Simulation summary

| Formula | Space group | System | Theory | Remark | Result | lab value |
|---|---|---|---|---|---|---|
| AuMn3N | P-4m2 | +3% biaxial strain in the (110) plane | r2SCAN | - | magnetic moment 0.00 μB/atom | - |
| Co2GaMn | Pm-3m | - | PBEsol+DMFT | - | largest lasting moment of a d shell in the paramagnet 3.492 μB; largest instantaneous moment of a d shell 3.669 μB | - |
| N2OTaY | Ima2 | - | HSE06 | - | theoretical band gap 1.92 eV | N2OTaY (alloy, Pnma): band gap 2.1 eV (diffuse reflectance) |
| CSe2 | P42/mnm | at 6 GPa | LDA | - | volume 20.6 Å³/atom | - |
| Bi2Hf4InZr2 | Amm2 | - | PBEsol | - | lowest optical phonon at the zone centre (negative if imaginary) 61.34 cm⁻¹ | - |
| AuCl3 | P21/c | +0.5% biaxial strain in the (001) plane | HSE06+D3 | - | theoretical smallest direct gap 2.712 eV | - |
| Ca2O6SnZr | Pmm2 | - | r²SCAN+rVV10 | - | electron effective mass 0.42 m_e | - |
| Cd2GaLiS4 | I-4 | on the lattice of LiCd2GaSe4 | PBEsol | - | bulk modulus 27 GPa | - |
| CGe5Si4 | Imm2 | +1% biaxial strain in the (001) plane | r2SCAN | - | longest distance from Ge to its first shell of neighbours 2.408 Å; strain normal to the (001) plane -0.726 % | - |
| tetragonal BiBrO | - | -1.5% biaxial strain in the (001) plane | mTASK | - | hole mass (harmonic mean over directions) 1.104 m_e; median energy of the optical transitions 7.349 eV | - |
| TiAl3-type Pd3In | I4/mmm | - | HSE06 | - | density of states within about 0.2 eV of the Fermi level 0.279 states/eV per atom; mean Fermi velocity 9.288 10⁵ m/s | - |
| AgCu2AsSe4 | P-42m | - | MACE-MPA-0 (machine-learned potential) | - | bulk modulus 5 GPa | - |
| AgAs2La2O | C2/m | +0.8% uniaxial strain along [001] | HSE06 | - | theoretical smallest direct gap 0.506 eV; energy relative to the unstrained cell 0.382 meV/atom; uniaxial stress, positive in tension 0.445 GPa | - |
| C16H4Cl4N4 | P-1 | -0.5% biaxial strain in the (001) plane | r²SCAN+D3(BJ) | - | volume 12.5 Å³/atom | unstrained C16H4Cl4N4 (P-1): volume 12.89 Å³/atom (296 K, diffraction) |
| RbKC2O2 | Cmcm | -1.5% uniaxial strain along [010] | mBJ | - | electron effective mass 0.73 m_e | - |
| Ag2CoY8 | C2/m | +0.75% uniaxial strain along [001] | r2SCAN | - | theoretical band gap 0.00 eV | - |
| In4Se4Sn | Pa-3 | - | PBEsol | - | hole mass (harmonic mean over directions) 0.298 m_e | - |
| Fe2Mn | Cmcm | - | LDA | doubtful: it includes the strain energy of another functional's geometry | formation energy -0.17 eV/atom | - |
| Al2AsCNO | R-3m | - | r2SCAN | - | formation energy -0.71 eV/atom | - |
| MgScAl6 | P4/mmm | +1% biaxial strain in the (001) plane | PET-OMAD-S (machine-learned potential) | - | energy relative to the unstrained cell 1.391 meV/atom; mean in-plane stress, positive in tension 1.284 GPa | - |
| AgAs2Ca | P4/nmm | - | SOGGA | - | density of states within about 0.2 eV of the Fermi level 0.578 states/eV per atom | - |
| Au2La3Pb4 | C2/m | - | HSE06 | - | theoretical band gap 0.00 eV | - |
| InLaSe2 | R3m | - | MGGAC | - | hole mass (harmonic mean over directions) 0.371 m_e | - |
| L12 Pd3Ti | - | -3.6% uniaxial strain along [111] | rMS-RPBEl | - | volume 14.5 Å³/atom | unstrained Pd3Ti (Pm-3m): volume 13.94 Å³/atom (diffraction) |